First-principles data

MgGa₂TiO₆ (space group R3), on the lattice of MgAl2TiO6 by BEEF-vdW -> theoretical smallest valence-to-conduction band gap at the same k-point 3.529 eV
In₃GaAs₃Sb (space group R3m) by HISS -> theoretical smallest valence-to-conduction band gap at the same k-point 0.737 eV, hole eff. mass (directional harmonic avg.) 0.111 mₑ
Bi₂S₂Se (space group R3m) by M08-SO -> theoretical smallest valence-to-conduction band gap at the same k-point 2.828 eV
CdZn2PBr3 (space group Pm) by optPBE-vdW -> theoretical smallest valence-to-conduction band gap at the same k-point 1.510 eV
Ca₃Al₂O₆ (space group I4/mmm), at 6 GPa by PBEsol0 -> theoretical smallest valence-to-conduction band gap at the same k-point 5.063 eV
Al4NPAs2 (space group Amm2) by HISS -> theoretical smallest valence-to-conduction band gap at the same k-point 0.403 eV, hole eff. mass (directional harmonic avg.) 0.311 mₑ
Al₂NP (space group R3m) by r2SCAN0 -> theoretical smallest valence-to-conduction band gap at the same k-point 1.272 eV
CsHgBiBr₃Cl₃ (space group P1), on the lattice of RbHgBiBr3Cl3 by r2SCAN0 -> theoretical smallest valence-to-conduction band gap at the same k-point 4.898 eV
Sn₃Zn₂SeSTe₃ (space group Cm), on the lattice of Pb3Zn2SeSTe3 by hybrid DFT (HSE06) -> theoretical smallest valence-to-conduction band gap at the same k-point 1.303 eV
InAlPAs (space group Cc) by hybrid DFT (HSE06) -> theoretical smallest valence-to-conduction band gap at the same k-point 2.067 eV
SrCu₂O₂ (space group I4₁/amd), +1.5% biaxial strain in the (001) plane by DFT-PBEsol -> theoretical smallest valence-to-conduction band gap at the same k-point 1.779 eV; vs experiment: unstrained SrCu2O2 (I41/amd): band gap 3.3 eV (298 K)
BeZnS2 (space group P-4m2) by DFT-PBEsol -> theoretical smallest valence-to-conduction band gap at the same k-point 3.053 eV
Mg6GeO8 (space group Fm-3m), -3% biaxial strain in the (001) plane by hybrid DFT (HSE06) -> theoretical smallest valence-to-conduction band gap at the same k-point 6.410 eV
Rb₄ZnSb₂ (space group R3̄m), on the lattice of K4ZnSb2 by DD-RSH-CAM -> theoretical smallest valence-to-conduction band gap at the same k-point 2.136 eV
cubic perovskite KTaO₃, -2.4% uniaxial strain along [001] by PBEsol0 -> theoretical smallest valence-to-conduction band gap at the same k-point 4.869 eV; vs experiment: unstrained KTaO3 (Pm-3m): smallest direct gap 4.35 eV (single crystal, spectroscopic ellipsometry)
Al₅P₃Sb₂ (space group R3m) by HISS+SOC -> theoretical smallest valence-to-conduction band gap at the same k-point 1.313 eV, hole eff. mass (directional harmonic avg.) 0.268 mₑ
CaPtAs2O8 (space group C2/m), +2% biaxial strain in the (001) plane, other dimensions held by DFT (r2SCAN) -> theoretical smallest valence-to-conduction band gap at the same k-point 2.018 eV
CaNb₂O₆ (space group C2/m), -1% biaxial strain in the (001) plane by hybrid DFT (HSE06) -> theoretical smallest valence-to-conduction band gap at the same k-point 5.408 eV, E_strained − E_unstrained 1.967 meV/atom, average in-plane normal stress (+ tensile, − compressive) -2.286 GPa
In₃GaP₃Sb (space group R3m), +1.5% uniaxial strain along [1-100] by hybrid DFT (HSE06) -> theoretical smallest valence-to-conduction band gap at the same k-point 0.644 eV, E_strained − E_unstrained 1.766 meV/atom, σ_uniaxial (tensile > 0) 1.433 GPa
Ba₂Ag₅LaSe₅S (space group Cm), -0.5% biaxial strain in the (010) plane by r2SCAN+D3(BJ)+SOC -> theoretical smallest valence-to-conduction band gap at the same k-point 1.673 eV
Rb₂ZrCl₂Br₄ (space group C2/m), +1% uniaxial strain along [010] by hybrid DFT (HSE06) -> theoretical smallest valence-to-conduction band gap at the same k-point 4.085 eV
AlBNP (space group P3m1), -3% uniaxial strain along [1-100] by hybrid DFT (HSE06) -> theoretical smallest valence-to-conduction band gap at the same k-point 2.101 eV
ScGaN2 (space group Cm) by LAK -> theoretical smallest valence-to-conduction band gap at the same k-point 2.656 eV
Ag2GaBS4 (space group I-4) by PBEsol0 -> theoretical smallest valence-to-conduction band gap at the same k-point 3.543 eV
Cd₅S₂Te₃ (space group I4̄m2) by hybrid DFT (HSE06) -> theoretical smallest valence-to-conduction band gap at the same k-point 1.404 eV, hole eff. mass (directional harmonic avg.) 0.287 mₑ
Y₂Se₂Te (space group Immm) by DD-r2SCANH -> theoretical smallest valence-to-conduction band gap at the same k-point 2.977 eV
AgSO₃ (space group P2₁/m) by mBJ -> theoretical smallest valence-to-conduction band gap at the same k-point 2.462 eV
K₂AlH₅ (space group P4/mmm) by hybrid DFT (HSE06) -> theoretical smallest valence-to-conduction band gap at the same k-point 3.703 eV, hole eff. mass (directional harmonic avg.) 0.930 mₑ, Voigt–Reuss–Hill shear modulus 15.06 GPa, isotropic Young's modulus in the Voigt–Reuss–Hill (VRH) scheme 36.47 GPa, C11 43.58 GPa, C12 1.56 GPa
CdIn₂GeSbAs₃ (space group Cm), -0.75% uniaxial strain along [010] by B3LYP+SOC -> theoretical smallest valence-to-conduction band gap at the same k-point 0.427 eV, E_strained − E_unstrained 0.312 meV/atom, σ_uniaxial (tensile > 0) -0.541 GPa
SrB2HfO6 (space group R-3c) by DD-PBE0 -> theoretical smallest valence-to-conduction band gap at the same k-point 8.606 eV
ringwoodite (Mg₂SiO₄), -2.4% biaxial strain in the (001) plane by optPBE-vdW -> theoretical smallest valence-to-conduction band gap at the same k-point 5.238 eV; vs experiment: unstrained Mg2SiO4 (forsterite, Pnma): optical gap 7.5 eV (single crystal, onset of absorption, possibly excitonic, band gap may be higher, optical transmission)
ScPO4 (space group P2/c) by hybrid DFT (HSE06) -> theoretical smallest valence-to-conduction band gap at the same k-point 5.744 eV